Calculated properties

RuMo2Se4 [P-1] was studied in r²SCAN, where its G-modulus equals 31 GPa and its Young's modulus (Y) equals 77 GPa. Within r2SCAN+U, tetragonal Ra₂GdWO₆ [I4/mmm] is found to have a density of 9.39 g/cm^3 and an energy above the convex hull of competing phases of -26 meV atom⁻¹. Within r²SCAN, Mn2NiZnAs2 [C2] is found to have a mean atomic volume of 15.4 Å³/atom. MgAl2Se4 [R-3m] was studied in GGA-PBE, where its total magnetic moment per atom equals 0.00 μB per atom. Ca(BF4)2 [P21] was studied in r²SCAN, where its r2SCAN-calculated ε_inf equals 1.79. Within r²SCAN, chalcopyrite CaGeN₂ is found to have a formation energy per atom of -0.80 eV atom⁻¹. Within r2SCAN+rVV10, Sn2(PO4)I [Ama2] is found to have a formation energy per atom of -1.74 eV atom⁻¹. Measurements on MnAs (Pnma) find a volume of 16.73 Å³/atom (diffraction). Within GGA-PBE, orthorhombic MnAs (manganese arsenide) [Pnma] is found to have a mean atomic volume of 14.3 Å³/atom. rhombohedral TlCdVO₄ [R3] was studied in HSE, where its calculated band gap E_g equals 4.37 eV. Within r²SCAN, cubic BaSrTi₂O₆ (BST50) [Fm3̄m] is found to have a G-modulus of 121 GPa and a Young's modulus (Y) of 297 GPa. Within r²SCAN, hexagonal U₆Co₆Ni₃B₄ [P6/mmm] is found to have a density of 13.51 g/cm^3, an E_coh of 5.47 eV atom⁻¹ and a density of states at the Fermi level of 0.734 per eV per atom. Within PBEsol+U+V (U and V by linear response), tavorite-type iron fluorosulfate [C2/c] is found to have a maximum local magnetic moment (PBEsol+U+V) of 3.96 μB. monoclinic EuCr₂O₄ [P2₁/m] was studied in r2SCAN+U, where its largest local moment equals 6.61 μB, its spontaneous magnetization equals 0.00 T and its FM stabilisation energy against the most favourable competing order equals -37 meV per magnetic atom. hexagonal NaY₂C [P6₃/mmc] was studied in r²SCAN, where its mean atomic volume equals 26.6 Å³/atom. Within HSE, Ba(OH)Cl·2H2O [P4/nmm] is found to have a calculated band gap E_g of 5.89 eV. Within r²SCAN, tetragonal Li₃Mn₂RhP₃ [P4/nmm] is found to have a density of 3.80 g/cm^3, an energy above the convex hull of competing phases of 47 meV atom⁻¹, an E_coh of 3.74 eV atom⁻¹ and a density of states at the Fermi level of 0.30 per eV per atom. Within PBE+U, monoclinic CuMnF₄ [P2₁/c] is found to have a total magnetic moment per atom of 0.67 μB per atom. monoclinic Rb₂GeSe₃ [C2/m] was studied in r2SCAN+rVV10, where its density equals 3.96 g/cm^3, its energy above the convex hull of competing phases equals -24 meV atom⁻¹ and its E_coh equals 3.33 eV atom⁻¹. hexagonal KMgBe₃F₉ [P6̄] was studied in r²SCAN, where its formation energy per atom equals -3.51 eV atom⁻¹. monoclinic Tl₂WO₄ (thallium tungstate) [C2] was studied in r2SCAN+rVV10, where its calculated band gap E_g equals 3.49 eV. Within r²SCAN, YAuSCl2 [Pnma] is found to have a total magnetic moment per atom of 0.00 μB per atom. Within r2SCANh, orthorhombic Sr₃SnH₂ [Cmcm] is found to have a calculated band gap E_g of 0.80 eV. tetragonal BaCd₂ZnSe₄ [I4̄2m] was studied in HSE, where its calculated band gap E_g equals 0.77 eV. monoclinic La₃SbTe₃ [Cc] was studied in r2SCAN+rVV10, where its formation energy per atom equals -1.80 eV atom⁻¹.